Computed values

Calculations on defect chalcopyrite Ga2Te4Zn with r2SCAN+rVV10 yield an average volume per atom of 30.1 Å³/atom.

With r2SCAN, we obtain for BaFe2H6 (space group #191) an average volume per atom of 10.3 Å³/atom.

With r2SCAN, we obtain for Mg3SeTe2 (space group #9) an average volume per atom of 31.1 Å³/atom.

Calculations on I3NaO8 (space group #81) with r2SCAN yield an average volume per atom of 16.0 Å³/atom.

Calculations on B4MoTi3W2 (space group #38) with r2SCAN yield an average volume per atom of 11.3 Å³/atom.

Calculations on BaF6Ni2 (space group #162) with r2SCAN+U yield an average volume per atom of 15.2 Å³/atom.

Calculations on O7SnTiY2 (space group #74) with r2SCAN+rVV10 yield an average volume per atom of 12.2 Å³/atom.

Calculations on Ba6N3Br2F (space group P-3m1) with r2SCAN yield an average volume per atom of 27.1 Å³/atom.

Calculations on Fe2O7Sr3 (space group #63) with r2SCAN yield an average volume per atom of 12.3 Å³/atom. As measured, Fe2O7Sr3 (P4/mmm) has a volume of 12.60 Å³/atom (diffraction).

With r2SCAN, we obtain for Ni4Sb (space group #87) an average volume per atom of 12.1 Å³/atom.

Calculations on AlLiOY2 (space group #123) with r2SCAN yield an average volume per atom of 18.6 Å³/atom.

Calculations on La3Rh2 (space group #148) with r2SCAN yield an average volume per atom of 26.5 Å³/atom.

With r2SCAN, we obtain for AgAlSeS (space group Cc) an average volume per atom of 22.8 Å³/atom.

Calculations on Hf4NiSi (space group #124) with r2SCAN yield an average volume per atom of 18.2 Å³/atom.

With revTPSS, we obtain for MnPd (space group #123) an average volume per atom of 14.2 Å³/atom. In the lab, MnPd (P4/mmm) shows a volume of 14.84 Å³/atom (diffraction).

Calculations on Cr3Cu2S8Ti (space group #166) with r2SCAN yield an average volume per atom of 17.3 Å³/atom.